Calculated properties

GGA-PBEsol run on Ti2TaPd3Si3 (space group Amm2), +4.5% shear strain between [010] and [100] finished: DOS within ~0.2 eV of EF = 0.487 states/eV per atom, elastic strain energy = 11.68 meV atom⁻¹, shear stress = 5.661 GPa
GGA-PBE run on MnFePt3Ni3 (space group P-4m2) finished: DOS within ~0.2 eV of EF = 0.654 states/eV per atom, DOS spin polarization near EF = -28.34 %, largest local magnetic moment (spin contribution) = 3.647 μB
PET-OMAD-S (machine-learned potential) run on BaCdSb₂ (space group I4/mmm), -4.5% biaxial strain parallel to (001) finished: elastic strain energy = 38.03 meV atom⁻¹, average in-plane stress (σxx + σyy)/2 (tensile > 0) = -4.521 GPa
PBE0 run on Ge₉Si (space group R3m), -0.5% biaxial strain parallel to (0001) (remark: doubtful: the k-mesh, or the interpolation on it, may be too coarse) finished: computed minimum direct energy gap = 1.498 eV
GGA-PBEsol run on ScSn₃Si₄ (space group Pm3̄m), +0.75% biaxial strain parallel to (001) finished: DOS within ~0.2 eV of EF = 0.594 states/eV per atom, elastic strain energy = 1.247 meV atom⁻¹, average in-plane stress (σxx + σyy)/2 (tensile > 0) = 1.210 GPa
r²SCAN run on Cs₂NaCoF₆ (space group Fm3̄m), -1.5% uniaxial deformation along [111] finished: net magnetic moment μ = 0.40 Bohr magnetons per atom
LDA run on B₃NSb₂ (space group P3m1) finished: computed VBM–CBM gap = 0.00 eV
SevenNet-l3i5+D3(BJ) (machine-learned potential) run on PbGeO4 (space group Cmmm) (remark: without LO-TO splitting) finished: highest-frequency Γ mode without LO–TO splitting = 677 1/cm
GGA-PBEsol run on WC-type HfN (remark: doubtful: it includes the strain energy of another functional's geometry) finished: relative energy (rocksalt phase = 0) = 398.1 meV atom⁻¹
SevenNet-l3i5 (machine-learned potential) run on V₂GaO₄ (space group Fd3̄m) finished: lowest zone-center optical phonon frequency (negative if imaginary) = 88.37 1/cm
GGA-PBE run on delta-TiN, +1.5% biaxial strain parallel to (110) finished: volume per atom = 9.8 Å³ per atom [experiment: unstrained TiN (Fm-3m): volume = 9.49 Å³/atom (diffraction)]
PBE0@PBE run on SrBiO₂Cl (space group Cmcm) finished: computed VBM–CBM gap = 5.39 eV [experiment: band gap = 3.5 eV (powder)]
GLLB-SC run on YGe2SbTe5 (space group P3m1) finished: harmonic average of the effective mass of holes over crystal directions = 0.169 m₀
GGA-PBE run on Ba5Si3 (space group I4/mcm) finished: crystallographic density Dx = 4.234 g/cm3, average nearest-neighbor distance ⟨dNN⟩ = 3.227 Å, lattice parameter along the a axis = 8.488 Å, length of lattice vector c = 16.79 Å, avg. 1NN shell distance (Ba site) = 3.525 Å
PBE+U run on EuIn2IrSn2 (space group Cmcm) finished: lattice parameter along the a axis = 4.549 Å, lattice parameter b = 17.61 Å, length of lattice vector c = 7.397 Å
GGA-PBE run on rocksalt CaSe (space group Fm3̄m), +0.75% uniaxial deformation along [110] (remark: doubtful) finished: electron effective mass = 0.41 m₀